First-principles data

Formula; Space group; System; Theory; Remark; Result; experiment
wurtzite AlAs; P63mc; Ge substituting for Al, 1 in 18; PBE0; -; "calculated largest eigenvalue gap in the neighborhood of the Fermi level 1.104 eV; calculated HOMO-LUMO gap 0.755 eV; maximum local spin moment 0.139 μ_B"; undoped AlAs (F-43m): band gap 2.2 eV (0 K)
ordered ZrS1.5Se0.5; #156; -; HSE; -; "calculated largest eigenvalue gap in the neighborhood of the Fermi level 1.176 eV; calculated HOMO-LUMO gap 1.176 eV"; -
ordered CdS0.25Se0.75; #156; neutral sulfur vacancy, 32 atoms per supercell; HSE06@PBE; -; "calculated largest eigenvalue gap in the neighborhood of the Fermi level 1.838 eV; calculated HOMO-LUMO gap 1.838 eV"; -
GeBiSbTe4; R3m; P substituting for Te (next to 3 Bi), 1 in 16; r²SCAN+rVV10; -; "calculated largest eigenvalue gap in the neighborhood of the Fermi level 0.558 eV; calculated HOMO-LUMO gap 0.000 eV"; undoped GeBiSbTe4 (trigonal, R-3m): band gap 0.2 eV
GeBi3SbSe7; P3m1; neutral Sb-on-Se antisite (site 5 of 7), 36-atom cell; revTPSS; -; "calculated largest eigenvalue gap in the neighborhood of the Fermi level 0.318 eV; calculated HOMO-LUMO gap 0.000 eV"; -
CuLa3GeSe7; #173; neutral copper antisite on the selenium site (site 1 of 3), 24 atoms per supercell; PBE+D3(BJ); -; "calculated largest eigenvalue gap in the neighborhood of the Fermi level 0.840 eV; calculated HOMO-LUMO gap 0.000 eV"; undoped CuLa3GeSe7 (hexagonal, P63): band gap 2.0 eV (approximate value)
Ge3Sn3N8; C2; Sb substituting for Ge (site 1 of 2), 1 in 6; r²SCAN; -; "calculated largest eigenvalue gap in the neighborhood of the Fermi level 0.623 eV; calculated HOMO-LUMO gap 0.000 eV"; -
ordered Ge2.5Si0.5N4; #82; gallium incorporated on the germanium sublattice (site 2 of 2), 1-in-10 replacement; r²SCAN; -; "calculated largest eigenvalue gap in the neighborhood of the Fermi level 2.502 eV; calculated HOMO-LUMO gap 0.000 eV"; -
SnGe3SSe3; #6; -; rVV10; -; "calculated largest eigenvalue gap in the neighborhood of the Fermi level 0.731 eV; calculated HOMO-LUMO gap 0.731 eV"; -
Mo2W2SeTe7; #156; -; vdW-DF-C09; -; "calculated largest eigenvalue gap in the neighborhood of the Fermi level 0.579 eV; calculated HOMO-LUMO gap 0.579 eV"; -
ordered Ge1.5Si1.5N4; #174; -; HSE; -; "calculated largest eigenvalue gap in the neighborhood of the Fermi level 4.583 eV; calculated HOMO-LUMO gap 4.583 eV"; -
AlGaInP3; #44; -; RPBE+D3; -; "calculated largest eigenvalue gap in the neighborhood of the Fermi level 1.645 eV; calculated HOMO-LUMO gap 1.645 eV"; -
MoSSe; #160; -3% biaxial strain in the (0001) plane, indexed on the ordered cell; PBE+D3(BJ); -; "calculated largest eigenvalue gap in the neighborhood of the Fermi level 0.779 eV; calculated HOMO-LUMO gap 0.779 eV"; MoSSe (P3m1): band gap 1.96 eV (film, 1 layer, 13 K, scanning tunnelling spectroscopy)
GeBi2Te4; -; lead incorporated on the bismuth sublattice in a sheet, biaxially strained in plane by +1%, doped at 1 in 8; r²SCAN; doubtful: the moment doesn't fit the electron count, so bands are partly filled on this k-mesh; "calculated largest eigenvalue gap in the neighborhood of the Fermi level 1.008 eV; calculated HOMO-LUMO gap 0.000 eV"; -
Ag2O; #67; nitrogen incorporated on the oxygen sublattice, doped with 25% nitrogen and biaxially strained by +1.6% in the (110) plane; r²SCAN; -; "calculated largest eigenvalue gap in the neighborhood of the Fermi level 0.359 eV; calculated HOMO-LUMO gap 0.000 eV"; undoped Ag2O (Pn-3m): band gap 1.2 eV (300 K)
SnGeSi6O16; #5; -; PBE0@PBE; -; "calculated largest eigenvalue gap in the neighborhood of the Fermi level 6.769 eV; calculated HOMO-LUMO gap 6.769 eV"; -
tetragonal PtS; -; (001) biaxial strain, ε_∥ = -0.75%; r²SCAN; -; "calculated largest eigenvalue gap in the neighborhood of the Fermi level 0.769 eV; calculated HOMO-LUMO gap 0.769 eV"; unstrained PtS (P42/mmc): optical gap 0.8 eV (300 K, direct)
Mg2CdZn2O5; Cm; neutral Zn vacancy (site 1 of 2), 30-atom cell; HSE; -; "calculated largest eigenvalue gap in the neighborhood of the Fermi level 1.921 eV; calculated HOMO-LUMO gap 0.256 eV; total magnetization of the cell 2 μ_B; maximum local spin moment 0.569 μ_B"; -
GaS; #166; carbon incorporated on the gallium sublattice, C doping level: 7.14%; r²SCAN+D3(BJ); -; "calculated largest eigenvalue gap in the neighborhood of the Fermi level 1.052 eV; calculated HOMO-LUMO gap 0.260 eV"; GaS (3-layer polytype, R-3m): band gap 2.55 eV (film, room-temperature photoluminescence)
ordered Mg0.5Zn0.5O; #156; neutral magnesium antisite on the zinc site, 36 atoms per supercell; mBJ; -; "calculated largest eigenvalue gap in the neighborhood of the Fermi level 3.665 eV; calculated HOMO-LUMO gap 3.665 eV"; Mg0.5Zn0.5O (alloy, P63mc): band gap 4.5 eV (film)
Zn3InGaO6; R3m; neutral O vacancy (site 5 of 6), 33-atom cell; HSE06@PBE; -; "calculated largest eigenvalue gap in the neighborhood of the Fermi level 1.319 eV; calculated HOMO-LUMO gap 1.319 eV"; Zn3InGaO6 (amorphous): optical gap 2.95 eV (298 K, nominal target composition, film Zn content differs, Tauc plot)
Zr3PtS8; R-3m; neutral Pt-on-Zr antisite, 24-atom cell; PBE0@PBE; -; "calculated largest eigenvalue gap in the neighborhood of the Fermi level 1.916 eV; calculated HOMO-LUMO gap 1.916 eV"; -
CdMg7S6Te2; P3m1; -; r²SCAN; -; "calculated largest eigenvalue gap in the neighborhood of the Fermi level 1.240 eV; calculated HOMO-LUMO gap 1.240 eV"; -
GaIn3TeSe3; #156; -; HSE; -; "calculated largest eigenvalue gap in the neighborhood of the Fermi level 0.932 eV; calculated HOMO-LUMO gap 0.932 eV"; -
ZnCdMg6O8; #123; neutral magnesium vacancy (site 1 of 3), 32 atoms per supercell; PW91; doubtful: the moment doesn't fit the electron count, so bands are partly filled on this k-mesh; "calculated largest eigenvalue gap in the neighborhood of the Fermi level 2.148 eV; calculated HOMO-LUMO gap 0.000 eV"; -
Cd2HgS2Se; P3m1; neutral Se-on-Hg antisite, under +1.6% of biaxial strain in the (0001) plane (on the ordered crystal's own axes), 24-atom cell; HSE; -; "calculated largest eigenvalue gap in the neighborhood of the Fermi level 1.261 eV; calculated HOMO-LUMO gap 1.261 eV"; -
Ta2O5; Cmmm; N substituting for O (site 1 of 3), 5% N; WC; -; "calculated largest eigenvalue gap in the neighborhood of the Fermi level 1.024 eV; calculated HOMO-LUMO gap 0.693 eV"; undoped Ta2O5 (phase not stated): band gap 4.2 eV (300 K)
GaInSSe; #187; -; r²SCAN+D3(BJ); -; "calculated largest eigenvalue gap in the neighborhood of the Fermi level 1.151 eV; calculated HOMO-LUMO gap 1.151 eV"; -
chalcopyrite CuGaS2; I-42d; Pb substituting for Cu, 1 in 8; r²SCAN+rVV10; -; "calculated largest eigenvalue gap in the neighborhood of the Fermi level 0.951 eV; calculated HOMO-LUMO gap 0.000 eV"; undoped CuGaS2 (I-42d): band gap 2.43 eV
ordered Si0.5Ge0.5; #160; aluminum incorporated on the silicon sublattice (next to 1 Ge and 3 Si), biaxial ε_∥ = +0.5% in (0001) ({111} in cubic indices), 1/16 substitution; GGA-PBE; -; "calculated largest eigenvalue gap in the neighborhood of the Fermi level 0.377 eV; calculated HOMO-LUMO gap 0.000 eV"; Si0.5Ge0.5 (alloy, amorphous): optical gap 1.43 eV (film, hydrogenated a-Si,Ge:H, about 50 at.% Ge, magnetron sputtered, Tauc plot)
21R-SiC; -; nitrogen incorporated on the carbon sublattice (site 6 of 7), N doping level: 14.3%; rSCAN; -; "calculated largest eigenvalue gap in the neighborhood of the Fermi level 1.131 eV; calculated HOMO-LUMO gap 0.000 eV"; undoped SiC (21R, R3m): band gap 2.86 eV (exciton energy gap, at 4.2 or 6 K)
ordered In0.5Al1.5O3; #146; -; HSE; -; "calculated largest eigenvalue gap in the neighborhood of the Fermi level 5.489 eV; calculated HOMO-LUMO gap 5.489 eV"; -